cubic rhenium(VI) oxide (pressure: 20 GPa) was studied in r²SCAN, where its mean atomic volume equals 12.5 Å3/atom. When ReO3 (Pm-3m) at ambient pressure is measured, the volume is 13.02 Å³/atom (diffraction). Within GGA-PBEsol, wurtzite zinc monosulfide (P6₃mc) is found to have a lattice parameter a of 3.779 Å, a unit cell dimension c of 6.202 Å, a density of 4.220 g cm⁻³, a mean NN distance of 2.317 Å, a shortest bond length from S to its first coordination sphere of 2.317 Å and a maximum distance from S to its first-shell neighbors of 2.320 Å. When it is measured, a = 3.81, c = 6.23 Å (wurtzite) and the density is 4.09 g/cm³ (wurtzite 2H, X-ray density). Within WC, cubic boron monoarsenide (F4̄3m) (+3% (001) biaxial strain, out-of-plane dimension fixed) is found to have an electron band mass of 0.30 mₑ. Sr3Al2Si2 (Immm) was studied in GGA-PBEsol, where its heat of formation equals -0.42 eV per atom. Within GGA-PBEsol, orthorhombic Zr₃HfN₄ (Cmmm) (remark: without LO-TO splitting) is found to have a highest phonon wavenumber at q = 0 (without LO–TO splitting) of 518 1/cm. tetragonal IrRhNiAl₃ (P4mm) was studied in GGA-PBEsol, where its bulk modulus B0 equals 209 GPa. Within PBE0@PBE, InAl2P2As (I-4m2) is found to have a calculated band gap of 2.81 eV. InAlO3 (R3m) (+2.4% biaxial strain in the (0001) plane) was studied in GGA-PBEsol, where its vt (polycrystal) equals 3.827 km s⁻¹ and its Debye temperature from elastic constants equals 568.8 K. TiRu (Pm-3m) (on the lattice of ZrRu) was studied in r²SCAN (remark: doubtful), where its mean carrier speed at the Fermi energy equals 5.232 10⁵ m/s. tetragonal Li₂CaGeO₄ (lithium calcium germanate) (I4̄2m) (+4.5% biaxial strain parallel to (001)) was studied in PET-OMat-S (machine-learned potential), where its mean atomic volume equals 11.6 Å3/atom. Measurements on unstrained Li2CaGeO4 (I-42m) find a volume of 10.89 Å³/atom (diffraction). perovskite potassium metatantalate (-1.2% biaxial strain parallel to (001)) was studied in r²SCAN (remark: doubtful), where its directionally averaged hole effective mass (harmonic mean) equals 1.448 mₑ. rhombohedral barium metatitanate (+1% biaxial strain parallel to (0001)) was studied in rigid-ion Morse (force field) (remark: doubtful), where its mean atomic volume equals 13.0 Å3/atom. Experimentally, unstrained BaTiO3 (R3m) has a volume of 12.84 Å³/atom (diffraction). trigonal Al₃N₂P (P3m1) was studied in GGA-PBEsol, where its bulk modulus B0 equals 128 GPa. Within GGA-PBEsol, tetragonal Sc₂AlIn₅ (I4/mmm) is found to have a density of 6.771 g cm⁻³, a mean NN distance of 3.105 Å, a lattice parameter a of 6.209 Å, a unit cell dimension c of 8.789 Å, an avg. distance from Al to its 12 NNs of 3.106 Å and an avg. distance from In to its 12 NNs of 3.106 Å. Within GGA-PBEsol, tetragonal Ag₂BC₂ (I4/mmm) (lattice parameters set to Sc₂BC₂ values) is found to have a c-axis resistivity scaling figure of merit (ρ0λ) of 12.00 10⁻¹⁶ Ω m². tetragonal TaMo₂ (I4/mmm) was studied in GGA-PBEsol, where its N(E) within ~0.2 eV of EF equals 0.429 states/eV per atom, its mean carrier speed at the Fermi energy equals 7.965 10⁵ m/s, its modulus of rigidity (Hill average) equals 116.6 GPa, its isotropic Young's modulus in the Voigt–Reuss–Hill (VRH) scheme equals 304.1 GPa, its single-crystal elastic constant C11 equals 456.8 GPa and its single-crystal elastic constant C12 equals 160.6 GPa.